First-principles data

Calculations on Cr2RhPt (space group Cmmm) with r²SCAN (remark: not the ground state; doubtful) yield a shear sound speed (polycrystalline) of 3.603 km/s and a Debye temperature derived from elastic moduli of 507.6 K.
With HSE03, we obtain for rhombohedral Co4 Ga3 Zn1 (space group R-3m, no. 166) a V/N of 11 Å^3/atom.
Calculations on tetragonal N1 O2 Pb1 Ta1 (space group P4/mmm, no. 123) (in the BaTaNO2 lattice) with LDA yield an isotropic shear modulus μ (Hill approximation) of 107.0 GPa, a Hill-averaged Young's modulus of 271.0 GPa, a single-crystal elastic constant C11 of 347.7 GPa, a single-crystal elastic constant C12 of 98.30 GPa and a single-crystal elastic constant C13 of 108.1 GPa.
Calculations on Si6Sn5 (space group C2/c) with HSE06 yield a N(E) within ~0.4 eV of E_F of 0.396 states/eV per atom.
Calculations on hexagonal Ni1 Pt3 (space group P6_3/mmc, no. 194) (at 8 GPa) with TASK yield a total magnetic moment per atom of 0.4 μB per atom.
Calculations on tetragonal Ag2 Al1 Ti3 (space group P4/mmm, no. 123) with vdW-DF-cx yield a N(E) within ~0.2 eV of E_F of 1.154 states/eV per atom.
Calculations on Sr2CaMgCu4Sb4 (space group C2/m) with r²SCAN yield a heat of formation of -0.7 eV per atom.
Calculations on cubic Ir1 Mg1 Mn1 Pt1 (space group F-43m, no. 216) with PBEsol (remark: not the ground state) yield a min. optical phonon freq. at Γ (imag. as negative) of 131.8 cm⁻¹.
With PBEsol, we obtain for tetragonal boron antimonide (BSb) (space group P4_2/mnm, no. 136) (shear strain of +3.6% between the [110] and [001] directions) a calculated direct band gap of 0.638 eV.
With PBEsol, we obtain for tetragonal Sb1 Te1 U1 (space group P4/nmm, no. 129) a heat of formation of -0.5 eV per atom.
With HSE06, we obtain for rhombohedral Al5 Mo1 (space group R32, no. 155) a N(E) within ~0.2 eV of E_F of 0.252 states/eV per atom, an isotropic shear modulus μ (Hill approximation) of 95.70 GPa, a Hill-averaged Young's modulus of 230.2 GPa, a single-crystal elastic constant C11 of 231.1 GPa, a single-crystal elastic constant C12 of 52.44 GPa and a single-crystal elastic constant C13 of 79.02 GPa.
Experimentally, unstrained VO2 (phase not stated) has a band gap of 0.6 eV (approximate value). With HSE06, we obtain for paramontroseite VO2 (space group Pnma) (+2% uniaxial strain along [001], other dimensions held) (remark: doubtful) a calculated bandgap energy of 0.9 eV.
Calculations on monoclinic S2 Se2 V5 (space group C2/m, no. 12) (+1.2% biaxial strain parallel to (001)) with HSE12s yield a V/N of 15 Å^3/atom.
With SCAN+rVV10, we obtain for orthorhombic Ga1 N1 Nb3 (space group Cmcm, no. 63) a N(E) within ~0.2 eV of E_F of 0.461 states/eV per atom.
With PBEsol+SOC, we obtain for tetragonal Cu4 Ti3 (space group I4/mmm, no. 139) (+2.4% biaxial strain parallel to (001), zero out-of-plane strain) a calculated bandgap energy of 0.0 eV.
Calculations on tetragonal Al2 Mg1 Pd5 (space group I4/mmm, no. 139) with PET-OMat-S (machine-learned potential) yield a single-crystal elastic constant C44 of 72.13 GPa, a ν_H of 0.323, a longitudinal wave velocity of the polycrystalline aggregate of 4.887 km/s, a shear sound speed (polycrystalline) of 2.501 km/s and a Debye temperature derived from elastic moduli of 337.6 K.
Calculations on Mg2HgZnSeTe3 (space group Amm2) with GLLB-SC yield an average electron effective mass of 0.11 m0.
With r²SCAN, we obtain for monoclinic C3 Mo1 Ta1 Ti1 (space group C2/c, no. 15) a N(E) within ~0.4 eV of E_F of 0.378 states/eV per atom and a relative energy vs. Imm2 ordering of -0.493 meV per atom.
With MACE-MPA-0 (machine-learned potential), we obtain for orthorhombic Co5 Cr1 (space group Cmmm, no. 65) a min. optical phonon freq. at Γ (imag. as negative) of 150.6 cm⁻¹.
With r²SCAN, we obtain for orthorhombic Al1 Mg1 Zr6 (space group Cmmm, no. 65) (P4/mmm ordering) an a-axis lattice constant of 6.259 Å, a unit cell dimension b of 6.267 Å, a lattice constant c of 8.839 Å, a density ρ of 5.734 g cm⁻³ and an avg. NN distance r_NN of 3.094 Å.
Calculations on rhombohedral IGZO (InGaZnO4) (space group R3m, no. 160) with mBJ (remark: doubtful) yield a directional harmonic mean hole mass ⟨1/m_h*⟩⁻¹ of 1.703 m0.
With LAK, we obtain for hexagonal Al3 Hf2 Ti2 (space group P6/mmm, no. 191) (uniaxially strained by +3% along [1-100], zero transverse strain) a N(E) within ~0.2 eV of E_F of 0.407 states/eV per atom.
With PBEsol, we obtain for monoclinic ordered Hf0.5Zr0.5Ag4 (space group C2/m, no. 12) (+3.6% axial strain in the [100] direction) (remark: doubtful) an E_strain of 7.454 meV per atom.
Experimentally, MoS2 (P63/mmc) has a formation enthalpy of -0.954 eV/atom. Calculations on rhombohedral molybdenum disulfide (MoS2) (space group R-3m, no. 166) with rev-vdW-DF2 yield a heat of formation of -0.8 eV per atom.
Calculations on Cd4HgSeTe4 (space group I4mm) (on the lattice of Pb4HgSeTe4) with PBEsol yield a calculated bandgap energy of 0.0 eV.
Calculations on Sr2HfPbO6 (space group R3) with HSE06 yield a calculated bandgap energy of 4.0 eV.
Experiment gives I (Cmce) at ambient pressure a band gap of 1.3 eV. With rev-vdW-DF2, we obtain for I (space group I4/mmm) (at 2 GPa) a calculated bandgap energy of 0.0 eV.
With MACE-MPA-0 (machine-learned potential), we obtain for triclinic C4 Nb1 W2 Zr1 (space group P-1, no. 2) a V/N of 11 Å^3/atom.
Calculations on tetragonal Ag2 Fe1 Ni1 (space group P4mm, no. 99) with PBEsol yield a density ρ of 9.912 g cm⁻³, an avg. NN distance r_NN of 2.555 Å, an a-axis lattice constant of 2.740 Å, a lattice constant c of 7.369 Å and a mean bond length between the Ag site and its 12 nearest neighbours of 2.784 Å.
Calculations on HgGa4As4Se (space group R3m) (+1.2% uniaxial strain along [1-100]) with r²SCAN yield an E_strain of 1.010 meV per atom and an axial stress under uniaxial loading (tensile positive) of 1.187 GPa.
Calculations on tetragonal Pd5 Te1 V1 (space group P4/mmm, no. 123) (-1.5% axial strain in the [001] direction) with PBEsol yield an a-axis lattice constant of 3.904 Å, a lattice constant c of 7.509 Å, a density ρ of 10.31 g cm⁻³, an avg. NN distance r_NN of 2.707 Å, a shortest V nearest-neighbour distance of 2.712 Å and a maximum distance from V to its first-shell neighbors of 2.760 Å.
With HSE06, we obtain for Pb2ZnWO6 (space group I4/m) (at 12 GPa) an a-axis lattice constant of 5.481 Å, a lattice constant c of 7.974 Å, a density ρ of 10.53 g cm⁻³, an avg. NN distance r_NN of 2.044 Å, a shortest W nearest-neighbour distance of 1.897 Å and a maximum distance from W to its first-shell neighbors of 1.908 Å.